DFT results

crystal & symmetry & case & theory & remark & result & expt. \\
\hline
AlB2-type CrB$_2$ & - & - & BLYP & not the ground state & density of states within about 0.2 eV of the Fermi energy 0.731 states/eV per atom; mean Fermi velocity ⟨v$_F$⟩ 2.905 10⁵ m/s; degree of spin polarisation around E$_F$ 43.22 %; largest local magnetic moment (spin contribution) 1.445 μ_B & ordered moment 0.5 μB (for Cr, in a cycloidal order, by neutron scattering, on a very thin sample) \\
Mg$_2$Al$_5$ & No. 139 & +2.4% uniaxial strain along [110] & WC & - & density of states within about 0.2 eV of the Fermi energy 0.387 states/eV per atom & - \\
SnGeSe$_4$ & No. 10 & - & vdW-DF-cx & doubtful & density of states within about 0.2 eV of the Fermi energy 0.158 states/eV per atom & - \\
PtPd$_3$SiGe$_3$ & No. 6 & on the lattice of PtNi3SiGe3 & PBE & - & density of states within about 0.2 eV of the Fermi energy 0.219 states/eV per atom & - \\
MnCoNi & No. 156 & +3% biaxial strain in the (0001) plane & WC & - & density of states within about 0.2 eV of the Fermi energy 1.508 states/eV per atom; mean Fermi velocity ⟨v$_F$⟩ 2.554 10⁵ m/s; degree of spin polarisation around E$_F$ 3.76 %; largest local magnetic moment (spin contribution) 0.867 μ_B & - \\
AgCuNiSn & No. 25 & - & PW91 & - & density of states within about 0.2 eV of the Fermi energy 0.410 states/eV per atom & - \\
MgGdNi4 & F-43m & - & WC & doubtful: the average over energy may be far from the value at the Fermi level itself, and can even change the other way & density of states within about 0.2 eV of the Fermi energy 0.895 states/eV per atom & - \\
FeCo$_2$NiB$_2$ & No. 42 & - & PBEsol & - & density of states within about 0.2 eV of the Fermi energy 1.018 states/eV per atom; degree of spin polarisation around E$_F$ -47.63 %; largest local magnetic moment (spin contribution) 1.859 μ_B & - \\
TiCo & Pm-3m & - & PBE & not the ground state & density of states within about 0.2 eV of the Fermi energy 0.936 states/eV per atom; mean Fermi velocity ⟨v$_F$⟩ 3.309 10⁵ m/s; largest local magnetic moment (spin contribution) 0.875 μ_B & - \\
Pt$_3$Ag & No. 65 & -1.5% uniaxial strain along [001] & PBE+SOC & - & density of states within about 0.2 eV of the Fermi energy 0.869 states/eV per atom & - \\
PbGe$_7$ & No. 156 & - & AM05+SOC & - & density of states within about 0.2 eV of the Fermi energy 0.146 states/eV per atom & - \\
bct Sn & No. 139 & - & r²SCAN & - & density of states within about 0.2 eV of the Fermi energy 0.523 states/eV per atom; mean Fermi velocity ⟨v$_F$⟩ 15.56 10⁵ m/s & - \\
BiSbTe$_3$ & No. 160 & - & LDA & doubtful & density of states within about 0.2 eV of the Fermi energy 0.272 states/eV per atom & - \\
rock-salt LaAs & No. 225 & +1.5% biaxial strain in the (001) plane & PBE+SOC & doubtful & density of states within about 0.2 eV of the Fermi energy 0.088 states/eV per atom & - \\
CuAl2-type Zr$_2$Ni & - & +1.6% biaxial strain in the (001) plane & PBE & - & density of states within about 0.2 eV of the Fermi energy 1.147 states/eV per atom; total energy per atom referenced to zero strain 5.638 meV atom⁻¹; mean biaxial stress (tension positive) 2.873 GPa & - \\
IrCu$_3$ & No. 166 & on the lattice of IrCo3 & PBE & - & density of states within about 0.2 eV of the Fermi energy 0.559 states/eV per atom; mean Fermi velocity ⟨v$_F$⟩ 4.813 10⁵ m/s & - \\
ZnB4Ge & Pmmm, No. 47 & - & PBEsol & - & density of states within about 0.2 eV of the Fermi energy 0.218 states/eV per atom & - \\
MoSiC$_2$ & No. 115 & +3% biaxial strain in the (001) plane, other dimensions held & LDA & - & density of states within about 0.2 eV of the Fermi energy 0.645 states/eV per atom; mean Fermi velocity ⟨v$_F$⟩ 4.043 10⁵ m/s; total energy per atom referenced to zero strain 28.02 meV atom⁻¹; mean biaxial stress (tension positive) 12.03 GPa & - \\
SrCaTa$_2$O$_6$ & No. 44 & -3.6% biaxial strain in the (001) plane, other dimensions held & LDA & - & density of states within about 0.2 eV of the Fermi energy 0.269 states/eV per atom & - \\
Ba2CoMoO6 & Fm-3m & - & LDA & - & density of states within about 0.2 eV of the Fermi energy 0.448 states/eV per atom; degree of spin polarisation around E$_F$ -98.75 %; largest local magnetic moment (spin contribution) 2.591 μ_B & ordered moment 2 μB (for Co, 4 K, neutron diffraction) \\
WAl2 & Cmmm & - & r²SCAN & - & density of states within about 0.2 eV of the Fermi energy 0.547 states/eV per atom & - \\
La$_2$BiAlO$_6$ & No. 123 & - & PBEsol & doubtful & density of states within about 0.2 eV of the Fermi energy 0.301 states/eV per atom & - \\
CoNi$_3$Si$_4$ & No. 146 & - & r2SCAN+rVV10 & - & density of states within about 0.2 eV of the Fermi energy 0.233 states/eV per atom & - \\
LiCdSn & No. 194 & on the lattice of LiAuSn & r²SCAN & - & density of states within about 0.2 eV of the Fermi energy 0.357 states/eV per atom & - \\
Cu$_2$ZnSnO$_4$ & No. 99 & at 6 GPa & LDA & doubtful: the cell's symmetry or starting geometry may have kept it from a lower structure & density of states within about 0.2 eV of the Fermi energy 0.344 states/eV per atom & - \\
Pt$_4$GeSi$_3$ & No. 160 & - & PBEsol & - & density of states within about 0.2 eV of the Fermi energy 0.233 states/eV per atom & - \\
NbTaC$_2$ & No. 166 & - & vdW-DF-cx & - & density of states within about 0.2 eV of the Fermi energy 0.336 states/eV per atom; mean Fermi velocity ⟨v$_F$⟩ 7.424 10⁵ m/s & - \\
V4CN3 & Pm-3m & - & SCAN & - & density of states within about 0.2 eV of the Fermi energy 0.758 states/eV per atom & - \\
GdPt$_2$AgZn$_2$ & No. 44 & -1.2% biaxial strain in the (001) plane & PBE & - & density of states within about 0.2 eV of the Fermi energy 0.433 states/eV per atom; degree of spin polarisation around E$_F$ -11.49 %; largest local magnetic moment (spin contribution) 6.805 μ_B; total energy per atom referenced to zero strain 3.141 meV atom⁻¹; mean biaxial stress (tension positive) -2.315 GPa & - \\
W$_2$Ta & No. 164 & - & PBE & - & density of states within about 0.2 eV of the Fermi energy 0.450 states/eV per atom; mean Fermi velocity ⟨v$_F$⟩ 7.145 10⁵ m/s & - \\
Sn$_2$SiC & No. 160 & at 6 GPa & rVV10 & - & density of states within about 0.2 eV of the Fermi energy 0.389 states/eV per atom; mean Fermi velocity ⟨v$_F$⟩ 7.273 10⁵ m/s & - \\
Hg$_2$TeS & No. 166 & - & MS2 & - & density of states within about 0.2 eV of the Fermi energy 0.499 states/eV per atom; mean Fermi velocity ⟨v$_F$⟩ 5.861 10⁵ m/s & - \\